First-principles data

LiZnPTe3Se (P1)
functional: PET-OMAD-S (machine-learned potential)
elastic Debye temperature: 154.0 K

wurtzite carborundum
functional: PBE+D3
remark: doubtful: it includes the strain energy of another functional's geometry
formation energy: -0.3 eV per atom
lab value: SiC (phase not stated): formation enthalpy = -65.3 kJ/mol (298 K)

SiS2 (silicon(IV) sulfide), thin (110)-oriented layer, roughly 10 angstroms thick
functional: PBE
ionization energy: 6.7 eV

ordered In0.75Ga0.25P (P-43m)
functional: PBE
bulk modulus: 63 GPa

CoB (cobalt monoboride) (Pnma), (001) slab, slab thickness = 7.8 Å
functional: LDA
remark: doubtful: it includes the strain energy of another functional's geometry
surface energy: 3.8 J/m²

ordered Ga0.25Sc0.25Al0.5N (Pm)
functional: PBE
remark: doubtful: the cell and its end members may not have kept one structure
energy of mixing from GaAl3N4 and GaSc3N4 in the Pm structure: 58.30 meV/atom

InGaAlAs3 (Pm)
functional: revPBE+D3(BJ)
hole mass (harmonic mean over directions): 0.097 m_e

Ga2AlAs3 (P1), Zn_{Ga} defect (site 4 of 4), sublattice concentration 1/8
functional: PBE
lattice constant a: 4.053 Å
lattice constant b: 7.043 Å
lattice constant c: 10.79 Å
mean distance from the doped site to its 4 nearest neighbours: 2.468 Å
change in volume per atom: -0.309 %

Tl2WCl6(110) slab (Fm-3m), slab thickness = 14.2 Å
functional: PBE
surface energy: 0.1 J/m²

BN (boron nitride), 2D sheet
functional: PBE0@PBE
ionization energy: 7.0 eV

CdI2-type germanium(II) iodide (P-3m1), 2D sheet, 2 ML
functional: rev-vdW-DF2
ionization energy: 6.1 eV

BaAu2(11-20) slab (P6/mmm), slab thickness = 7.2 Å
functional: PBE
remark: doubtful
density of states within about 0.2 eV of the Fermi level: 0.258 states/eV per atom

CuAl3(010) slab (C2/m), slab thickness = 4.2 Å
functional: EAM (force field)
surface energy: 1.3 J/m²

W2MoS3Se3, 2D sheet
functional: PBE
remark: doubtful
ionization energy: 5.3 eV

ordered AuAl0.5Ga1.5 (Pn-3m)
functional: r2SCAN
volume: 18 Å³ per atom

Ga2AlSb3(11-20) slab (P3m1), slab thickness = 8.8 Å
functional: PBEsol
electron affinity: 3.8 eV

Sc2InN3 (P-3m1), neutral N interstitial, under +3% of biaxial strain in the (0001) plane ({111} on the underlying cubic axes), 24-atom cell
functional: r2SCAN
net spin moment of the cell: 1 μB
largest spin moment on one atom: 0.187 μB

ordered In0.5Al0.5P (R3m)
functional: revPBE+D3(BJ)
theoretical band gap: 1.4 eV
lab value: In0.5Al0.5P (alloy, F-43m): smallest direct gap = 2.69 eV (film, 5 K)

CoCu (P2/m), (001) surface, 14.2 Å film
functional: PBEsol
magnetic moment: 0.8 μB per atom

ordered ZnS0.5Se0.5(010) slab (Cm), slab thickness = 9.7 Å
functional: PBE
ionization energy: 5.7 eV

AgCuIn4 (I422), Li substituting for Ag, 1 in 4
functional: PBEsol
density of states within about 0.4 eV of the Fermi level: 0.373 states/eV per atom

VSnO4(100) slab (Cmmm), slab thickness = 9.7 Å
functional: PBEsol
largest spin moment on one atom: 1.086 μB

Cu2GeSe3 (Cc), (010) surface, 6.0 Å film
functional: r2SCAN
surface energy: 0.4 J/m²

Li2VO2F (lithium vanadium oxyfluoride) (C2/m), (100) slab, slab thickness = 8.8 Å
functional: LDA
work function: 3.5 eV